Calculated properties

When CuCoO2 (C2/m) is calculated with r2SCAN+U, the calculated band gap is 1.4 eV. When As on the Se site in AgYSe2 (Pnma) is calculated with the study of a defect (r2SCAN, along one configuration coordinate), the width of the defect's emission band at half its height, at 300 K is 0.32 eV and the defect's Huang-Rhys factor is 15.8. When Ge2SeS (P21/m) is calculated with HSE06, the calculated band gap is 1.5 eV. In experiments on Ge2SeS (alloy, Pnma), the band gap is 1.38 eV (polarised absorption and photoreflectance). We ran r2SCAN+rVV10 on the Mo3W5Se8S16(001) surface (C2) (against: water) (remark: the crystal distorts in a learned potential) and found that its semilocal ionisation energy is 5.38 eV and its semilocal electron affinity is 4.04 eV. When Sn11Mg4Te16 (P4/mmm) is calculated with r2SCAN+rVV10, the volume is 31 Å³/atom. When the (001) surface of Sr29La2O32 (Cmmm) is calculated with r2SCAN, the surface energy is 0.6 J/m2. We ran r2SCAN on HfCoAs (F-43m) and found that its net magnetic moment is 0.0 μB/atom. When MoWTe4 (Cm) is calculated with HSE06, the calculated band gap is 1.2 eV.